DFT results

According to HISS, NiAuSn3 (P2_1/c, No. 14) has a DOS within ~0.4 eV of EF of 0.341 states/eV per atom.

At the AM05 level, TaMoSiC3 (Cm, No. 8) shows a DOS within ~0.4 eV of EF of 0.488 states/eV per atom.

At the OFR2 level, Pb(In) in Au4Zn3In (Pmma, No. 51) (1 out of 4) shows a DOS within ~0.4 eV of EF of 0.265 states/eV per atom.

According to PBEsol, AgAl5 (P4/mmm, No. 123) has a DOS within ~0.4 eV of EF of 0.372 states/eV per atom.

At the HSE06 level, Nb2CuAl3 (P6_3/mmc, No. 194) shows a DOS within ~0.4 eV of EF of 0.182 states/eV per atom.

According to r2SCAN, V(In)[0] in Ti5InGa2 (I4/mcm, No. 140) (simulation box of 32 atoms) has a DOS within ~0.4 eV of EF of 1.039 states/eV per atom.

At the HISS level, Al12Si (Im-3, No. 204) (remark: doubtful) shows a DOS within ~0.4 eV of EF of 0.368 states/eV per atom.

At the r2SCAN+rVV10 level, Zn(Al) in ZrPt3Al2 (P6_3/mmc, No. 194) (1 out of 12) shows a DOS within ~0.4 eV of EF of 0.358 states/eV per atom.

At the HSE06 level, P substituting for Ge in Y4SiGeS2 (I-4m2) (1 in 4) shows a DOS within ~0.4 eV of EF of 0.121 states/eV per atom.

At the HSEsol level, H(i)[0] in CaLa2Bi9 (P4/mmm, No. 123) (simulation box of 24 atoms) shows a DOS within ~0.4 eV of EF of 0.454 states/eV per atom.

According to PBEsol, Fe(Rh) in L12 TaRh3 (1 out of 24) has a DOS within ~0.4 eV of EF of 0.637 states/eV per atom, a spin polarization near EF of -2.15 %, a total spin moment ms of the cell of 1.858 μ_B and a largest local spin magnetic moment μ_spin of 2.003 μ_B.

At the r2SCAN level, V(Al)[0] (site 3 of 3) in IrRh4Al5 (P4/mmm, No. 123) (simulation box of 40 atoms) shows a DOS within ~0.4 eV of EF of 0.187 states/eV per atom.

According to r2SCAN, Sn(Al) in CoPtNi2Al4 (I4/mmm, No. 139) (1 out of 16) has a DOS within ~0.4 eV of EF of 0.348 states/eV per atom, a spin polarization near EF of -9.35 %, a total spin moment ms of the cell of 6.145 μ_B and a largest local spin magnetic moment μ_spin of 1.327 μ_B.

At the r2SCAN level, Ti2WIn (P4/mmm) shows a DOS within ~0.4 eV of EF of 0.592 states/eV per atom.

At the PBEsol level, Ga(Pt) (site 3 of 3) in CoPt3Ni4 (Cm, No. 8) (1 out of 12) shows a DOS within ~0.4 eV of EF of 1.320 states/eV per atom, a spin polarization near EF of -48.51 %, a total spin moment ms of the cell of 20.78 μ_B and a largest local spin magnetic moment μ_spin of 1.871 μ_B.

According to mBEEF, scandium monoselenide (P6_3/mmc, No. 194) has a DOS within ~0.4 eV of EF of 0.501 states/eV per atom.

At the r2SCAN level, Zr(Sc) in ScNi2P2 (P-3m1, No. 164) (1 out of 6) shows a DOS within ~0.4 eV of EF of 0.678 states/eV per atom.

At the rVV10 level, Ge(Te) in hexagonal gallium(II) telluride (P6_3/mmc, No. 194) (1 out of 16) shows a DOS within ~0.4 eV of EF of 0.120 states/eV per atom.

According to r2SCAN+SOC, Sn(Nb) in A15 niobium-germanium (1 out of 24) has a DOS within ~0.4 eV of EF of 0.794 states/eV per atom.

At the r2SCAN level, Sb(Pt)[0] (next to 11 Pt and 1 Sb) in Pt8Sb (I4/mmm, No. 139) (simulation box of 27 atoms) shows a DOS within ~0.4 eV of EF of 0.756 states/eV per atom.

At the r2SCAN level, Li(Ni) in L12 MnNi3 (1 out of 24) shows a DOS within ~0.4 eV of EF of 0.677 states/eV per atom, a spin polarization near EF of -30.30 %, a total spin moment ms of the cell of 43.68 μ_B and a largest local spin magnetic moment μ_spin of 3.658 μ_B.

According to r2SCAN, Mg2ScZn9 (C2/m, No. 12) has a DOS within ~0.4 eV of EF of 0.319 states/eV per atom.

According to r2SCAN+rVV10, v(V)[0] (site 1 of 5) in V12MnAl3 (Pmmm, No. 47) (simulation box of 32 atoms) has a DOS within ~0.4 eV of EF of 1.123 states/eV per atom.

According to r2SCAN+rVV10+SOC, Sn(Al) in Ni4Cu3Al (Pmm2, No. 25) (1 out of 4) has a DOS within ~0.4 eV of EF of 0.790 states/eV per atom.

According to PBEsol+U, La2NiO4 (Cmce, No. 64) has a DOS within ~0.4 eV of EF of 0.270 states/eV per atom, a spin polarization near EF of -43.84 % and a largest local spin magnetic moment μ_spin of 0.506 μ_B. As measured, it has an ordered moment of 1.7 μB (for Ni, roughly, by neutron diffraction).

According to HISS, C(i)[0] in Pt5Cu (P4/mmm, No. 123) (simulation box of 24 atoms) has a DOS within ~0.4 eV of EF of 0.740 states/eV per atom.

At the rVV10 level, TiFe4In (F-43m, No. 216) (remark: doubtful) shows a DOS within ~0.4 eV of EF of 0.813 states/eV per atom, a spin polarization near EF of -6.78 % and a largest local spin magnetic moment μ_spin of 1.828 μ_B.

According to AM05, Au(Pt) in Y2Pt (Pnma, No. 62) (1 out of 8) has a DOS within ~0.4 eV of EF of 0.949 states/eV per atom.

At the r2SCAN+SOC level, Al(Ga) in Mg5GaSn (P4/mmm, No. 123) (1 out of 8) (remark: doubtful) shows a DOS within ~0.4 eV of EF of 0.252 states/eV per atom.

According to r2SCAN, GaAg3 (Pm-3m) has a DOS within ~0.4 eV of EF of 0.320 states/eV per atom.

According to r2SCAN+SOC, Ni(Au) (6-fold site) in YAu5 (F-43m, No. 216) (Ni doping level: 20%) has a DOS within ~0.4 eV of EF of 0.479 states/eV per atom.

At the BEEF-vdW level, V(Rh)[0] (site 3 of 4) in Ti2MoRh9 (P4/mmm, No. 123) (simulation box of 48 atoms) shows a DOS within ~0.4 eV of EF of 0.794 states/eV per atom.